{"formula": "Pd2CuAl", "sg": "Cmmm", "xc": "DFT-PBEsol", "VRH Poisson's ratio": 0.342, "isotropic aggregate V_P [km s⁻¹]": 5.328, "polycrystalline transverse sound velocity [km s⁻¹]": 2.613, "elastic Debye temperature θ_D [K]": 367.4}
{"formula": "Sc3GaO", "sg": "Pm-3m", "xc": "DFT (LDA)", "VRH Poisson's ratio": 0.237, "isotropic aggregate V_P [km s⁻¹]": 6.939, "polycrystalline transverse sound velocity [km s⁻¹]": 4.071, "elastic Debye temperature θ_D [K]": 540.2}
{"formula": "ScPd4Au", "sg": "F-43m", "xc": "DFT-PBEsol", "VRH Poisson's ratio": 0.322, "isotropic aggregate V_P [km s⁻¹]": 4.772, "polycrystalline transverse sound velocity [km s⁻¹]": 2.443, "elastic Debye temperature θ_D [K]": 322.0}
{"formula": "TiAgCu4", "sg": "F-43m", "xc": "DFT-HSE06", "VRH Poisson's ratio": 0.293, "isotropic aggregate V_P [km s⁻¹]": 5.095, "polycrystalline transverse sound velocity [km s⁻¹]": 2.756, "elastic Debye temperature θ_D [K]": 384.7}
{"formula": "CaThF6", "sg": "Fm-3m", "xc": "DFT-PBEsol", "VRH Poisson's ratio": 0.333}
{"formula": "RhSi2", "sg": "Fm-3m", "xc": "DFT-r2SCAN", "VRH Poisson's ratio": 0.418, "isotropic aggregate V_P [km s⁻¹]": 6.016, "polycrystalline transverse sound velocity [km s⁻¹]": 2.260, "elastic Debye temperature θ_D [K]": 309.9}
{"formula": "Sr2PtAl", "sg": "Amm2", "xc": "DFT-PBEsol", "VRH Poisson's ratio": 0.321, "isotropic aggregate V_P [km s⁻¹]": 3.184, "polycrystalline transverse sound velocity [km s⁻¹]": 1.635, "elastic Debye temperature θ_D [K]": 177.7}
{"formula": "NbPtNi4", "sg": "F-43m", "xc": "DFT-HSE06", "VRH Poisson's ratio": 0.307, "isotropic aggregate V_P [km s⁻¹]": 5.757, "polycrystalline transverse sound velocity [km s⁻¹]": 3.040, "elastic Debye temperature θ_D [K]": 441.4}
{"formula": "ZrS2 (zirconium disulphide)", "sg": "Fd-3m", "xc": "DFT-r2SCAN", "VRH Poisson's ratio": 0.224, "isotropic aggregate V_P [km s⁻¹]": 4.840, "polycrystalline transverse sound velocity [km s⁻¹]": 2.886, "elastic Debye temperature θ_D [K]": 330.5}
{"formula": "Ba2CaSeO6", "sg": "Fm-3m", "xc": "DFT-PBEsol", "VRH Poisson's ratio": 0.255, "isotropic aggregate V_P [km s⁻¹]": 6.047, "polycrystalline transverse sound velocity [km s⁻¹]": 3.468, "elastic Debye temperature θ_D [K]": 480.3}
{"formula": "zinc-blende copper monoiodide", "case": "at 0.5 GPa", "xc": "DFT (LDA)", "VRH Poisson's ratio": 0.360, "isotropic aggregate V_P [km s⁻¹]": 3.636, "polycrystalline transverse sound velocity [km s⁻¹]": 1.702, "elastic Debye temperature θ_D [K]": 194.8, "experiment": "CuI (F-43m) at ambient pressure: Debye temperature = 165 K (from elastic constants, from the elastic constants measured by Hanson et al.); CuI (zincblende, F-43m) at ambient pressure: longitudinal speed of sound = 2.797 km/s (single crystal, 300 K, Hill average of single-crystal constants, ultrasonic pulse)"}
{"formula": "Mg3NBi", "sg": "Pm-3m", "xc": "DFT-PBEsol", "VRH Poisson's ratio": 0.203, "isotropic aggregate V_P [km s⁻¹]": 5.183, "polycrystalline transverse sound velocity [km s⁻¹]": 3.165, "elastic Debye temperature θ_D [K]": 405.3}